{"formula": "Mg2Si", "sg": "Pnma", "case": "Ge substituting for Si, 1/16 substitution", "xc": "r2SCAN meta-GGA", "density of states within about 0.4 eV of the Fermi energy [states/eV per atom]": 0.168}
{"formula": "MgCdO2", "sg": "Pmmn", "xc": "MACE-MPA-0 (machine-learned potential)", "remark": "without LO-TO splitting", "highest optical phonon frequency at Γ [cm-1]": 483}
{"formula": "TmAgSe2", "sg": "P2_12_12_1", "xc": "MS-PBEl", "magnetization M [μB/atom]": 0.47}
{"formula": "Cs2AuCdO", "sg": "P2_1/m", "xc": "SevenNet-0 (machine-learned potential)", "remark": "doubtful: it relaxed to a cell whose proportions differ from the given one's by over 8%", "average volume per atom [A^3/atom]": 32.4}
{"formula": "Pt3Al", "sg": "Pm-3m", "xc": "HSEsol", "density of states within about 0.4 eV of the Fermi energy [states/eV per atom]": 0.478}
{"formula": "SrLaPt2P2", "sg": "P63/mmc", "case": "neutral Pt interstitial, 48-atom cell", "xc": "HSE06 hybrid DFT", "density of states within about 0.4 eV of the Fermi energy [states/eV per atom]": 0.219}
{"formula": "TiPtPdAu (100) surface", "sg": "I-4m2", "case": "5.9 Å slab", "xc": "DFT (PBEsol)", "work function φ [eV]": 4.75}
{"formula": "Mg2CdS2Se", "sg": "Cmc2_1", "xc": "HISS", "calculated electronic band gap [eV]": 3.87}
{"formula": "LiCN (010) surface", "sg": "Pnma", "case": "9.1 Å slab", "xc": "TASK", "valence band maximum below the vacuum level [eV]": 8.04}
{"formula": "SrRuAlO6", "sg": "P312", "case": "(11-20) surface, 5.0 Å film", "xc": "DFT (PBEsol)", "E_vac − E_CBM [eV]": 6.02}
{"formula": "YLu2ScO6", "sg": "R3", "case": "P substituting for O (site 1 of 2), 1 in 24", "xc": "r2SCAN+rVV10", "net spin magnetisation per cell [μB]": 1, "largest on-site spin moment [μB]": 0.446}
{"formula": "Hf4SSe4Te3", "sg": "P1", "case": "Ta substituting for Hf (next to 2 Se and 4 Te), 1/8 substitution", "xc": "rVV10", "remark": "doubtful: it relaxed to a cell whose proportions differ from the given one's by over 8%", "density of states within about 0.4 eV of the Fermi energy [states/eV per atom]": 0.297}
{"formula": "full-Heusler MnFe2Ge", "xc": "DFT-LDA", "magnetization M [μB/atom]": 0.75, "expt.": "MnFe2Ge (alloy, P63/mmc): saturation moment per atom = 1.275 μB (10 K, SQUID magnetometry up to 5 T)"}
{"formula": "Pt4S3Se4Te", "sg": "P1", "case": "As substituting for S (site 2 of 3), 1/6 substitution", "xc": "rVV10", "substitution energy E_sub [eV]": 0.27}
{"formula": "AlB2-type MgB2", "case": "Zr substituting for Mg, 1/24 substitution", "xc": "r2SCAN meta-GGA", "density of states within about 0.4 eV of the Fermi energy [states/eV per atom]": 0.202}
{"formula": "Pb3SnS3Se", "sg": "R3m", "case": "(11-20) surface, 4.2 Å film", "xc": "DFT (PBEsol)", "γ_surf [J m-2]": 0.24}